DFT results

1. rhombohedral Si2C3 (R3m, #160), external pressure of 6 GPa: r2SCAN+rVV10 volume per atom 9.2 Å³/atom
2. cubic Zn3HgTe4 (P-43m, #215), ordered, space group P-42m: MACE-MPA-0 (machine-learned potential) volume per atom 31.5 Å³/atom
3. tetragonal CdHgSTe (P4/mmm, #123): DFT (PBEsol) volume per atom 23.9 Å³/atom
4. tetragonal SrMnSbF (P4/nmm, #129): PET-OMat-S (machine-learned potential) (remark: doubtful: it relaxed to a cell whose proportions differ from the given one's by over 8%) volume per atom 23.9 Å³/atom
5. ZrO2 (Pca21), +2% biaxial strain in the (001) plane: DFT (PBEsol) volume per atom 11.5 Å³/atom; vs expt.: unstrained ZrO2 (Pca21): volume 11.28 Å³/atom (diffraction)
6. monoclinic CrMoO6 (P2_1/m, #11): rVV10 volume per atom 12.5 Å³/atom
7. orthorhombic WVC2 (Pmm2, #25), ε_biax = -1.5% in the (100) plane: revPBE volume per atom 9.8 Å³/atom
8. trigonal MgCd5Te6 (P3m1, #156): PBE+D3(BJ) volume per atom 34.4 Å³/atom
9. wurtzite CuCl: DFT (PBE) volume per atom 20.0 Å³/atom; vs expt.: volume 21.25 Å³/atom (diffraction)
10. HfTi2VO8 (P2), +1% uniaxial strain along [010]: PET-OMat-S (machine-learned potential) volume per atom 12.3 Å³/atom
11. CsCl-type ScRu: r2SCAN meta-GGA volume per atom 16.4 Å³/atom; vs expt.: volume 16.43 Å³/atom (diffraction)
12. orthorhombic GeTa4C4Sn (Imm2, #44): DFT (PBEsol) volume per atom 16.0 Å³/atom
13. monoclinic La2LuScO6 (Pm, #6): DFT (PBEsol) volume per atom 16.0 Å³/atom
14. rhombohedral PbFe2SnO6 (R3, #146): PET-OMat-S (machine-learned potential) volume per atom 12.6 Å³/atom
15. tetragonal La4Ni3O8 (I4/mmm, #139), ε_biax = +1% in the (100) plane: MACE-MPA-0 (machine-learned potential) volume per atom 14.6 Å³/atom; vs expt.: unstrained La4Ni3O8 (I4/mmm): volume 13.72 Å³/atom (diffraction)
16. rhombohedral K4BiVCl12 (R-3m, #166): DFT (PBEsol) volume per atom 27.2 Å³/atom
17. tetragonal Pb2NbTiO6 (P4/mmm, #123): DFT (PBE) volume per atom 13.1 Å³/atom
18. cubic BaSrTi2O6 (Fm-3m, #225), ε_biax = -3% in the (001) plane: rigid-ion Morse (force field) volume per atom 12.1 Å³/atom
19. hexagonal HfRe2 (P6_3/mmc, #194), ε_biax = +0.75% in the (0001) plane: SevenNet-l3i5 (machine-learned potential) volume per atom 17.5 Å³/atom
20. beta-In2Se3: optB88-vdW volume per atom 26.7 Å³/atom; vs expt.: volume 27.85 Å³/atom (diffraction)
21. tetragonal TiOH2 (P4/mmm, #123): DFT-LDA volume per atom 12.0 Å³/atom
22. Fe7Co (Im-3m): PET-OMat-S (machine-learned potential) volume per atom 11.5 Å³/atom
23. cubic KNaWCl6 (F-43m, #216): WC volume per atom 24.3 Å³/atom
24. monoclinic HfO2 (P2_1/c, #14), ε_biax = +2.4% in the (001) plane: PET-MAD-S 1.6 (machine-learned potential) volume per atom 11.9 Å³/atom; vs expt.: unstrained HfO2 (P21/c): volume 11.53 Å³/atom (diffraction)
25. orthorhombic Pd2Si (Pnnm, #58): PET-MAD-S 1.6 (machine-learned potential) volume per atom 14.8 Å³/atom; vs expt.: Pd2Si (P-62m): volume 13.94 Å³/atom (diffraction)
26. orthorhombic GdEuReC2 (Pnma, #62): PBE+U volume per atom 18.5 Å³/atom
27. InB2N2P (Cm): DFT (PBE) volume per atom 15.8 Å³/atom
28. orthorhombic Cd2Hg3Se2Te3 (Imm2, #44), ε_biax = -3% in the (001) plane: Stillinger-Weber (force field) volume per atom 30.5 Å³/atom
29. orthorhombic LaOH (Fddd, #70): PET-MAD-S 1.6 (machine-learned potential) volume per atom 17.3 Å³/atom
30. tetragonal Bi2TiAlO6 (P4/mmm, #123), external pressure of 3 GPa: DFT (PBE) volume per atom 11.6 Å³/atom
31. monoclinic PdBr2 (C2/c, #15): DFT-LDA volume per atom 24.8 Å³/atom; vs expt.: volume 27.39 Å³/atom (diffraction)
32. orthorhombic B5N2As3 (Imm2, #44), external pressure of 16 GPa: PET-OMat-S (machine-learned potential) volume per atom 9.6 Å³/atom